Computed values

C10H24Cu2N4O8 in P-1; rVV10 (remark: not the ground state); net moment 0.04 μB/atom
Co4 Ge4 Nb1 Ti2 in Immm, (010)-plane biaxial strain: +1.5%; DFT (r2SCAN); density of states within about 0.4 eV of the Fermi level 0.708 states/eV per atom; energy relative to the unstrained cell 6.368 meV/atom; mean in-plane stress, positive in tension 4.915 GPa
Hf1 Pd2 Se3 Te3 in P3m1; DFT (r2SCAN); density 7.221 g/cm³; mean distance to the nearest neighbour 2.650 Å; lattice constant a 3.886 Å; lattice constant c 17.78 Å; mean distance from the Hf site to its 6 nearest neighbours 2.781 Å
In2 Se1 Te1 in P63mc; mTASK; calculated band gap 1.47 eV
Te5 Zr1 in Cmcm, (001)-plane biaxial strain: -1%; rev-vdW-DF2; volume 32.9 Å³/atom
C6 Ge2 Si3 Sn1 in P1; DFT (PBEsol); volume 12.1 Å³/atom
Ge1 Nb2 Sn3 in Fdd2, +2.4% strain along the [001] axis, no transverse cell relaxation; r2SCAN+D3(BJ); density of states within about 0.4 eV of the Fermi level 0.501 states/eV per atom
Br1 Se2 in C2/m, at the lattice parameters of Se2Cl; GW (G0W0 from r2SCAN); calculated band gap 1.13 eV
wurtz-kesterite Cu2ZnSiS4, -1% strain applied along the [100] axis; DFT (r2SCAN); volume 17.8 Å³/atom; vs observed: unstrained Cu2ZnSiS4 (Pmn21): volume 18.26 Å³/atom (296 K, diffraction)
Fe1 Ru3 Si5 W1 in P4mm; MACE-MPA-0 (machine-learned potential); lowest optical phonon at the zone centre (negative if imaginary) 56.67 cm⁻¹
C4H7I2NS2 in Cc, external pressure of 2.5 GPa; rVV10 (remark: doubtful); mean electron mass 7.30 m_e
C1 N1 Na1 O1 in R3m; GW (G0W0 from PBE); calculated smallest direct gap 7.843 eV
Cu1 Fe1 Si1 in P63/mmc; DFT (PBEsol) (remark: not the ground state); transverse speed of sound in a polycrystal 2.933 km/s; elastic Debye temperature 440.8 K
Sb2 W1 in I4/mcm; DFT (r2SCAN); density 11.28 g/cm³; mean distance to the nearest neighbour 2.882 Å; lattice constant a 6.610 Å; lattice constant c 5.759 Å; shortest distance from W to another atom 2.879 Å
TiAl3-type Pd3In in I4/mmm; SOGGA; density of states within about 0.2 eV of the Fermi level 0.454 states/eV per atom; mean Fermi velocity 5.774 10⁵ m/s; shear modulus (Hill average) 56.46 GPa; Young's modulus (Hill average) 153.4 GPa; elastic constant C11 236.9 GPa; elastic constant C12 133.9 GPa
Co5 Ir2 in R-3m, (0001)-plane biaxial strain: +2.25%; PET-OMat-S (machine-learned potential); volume 12.6 Å³/atom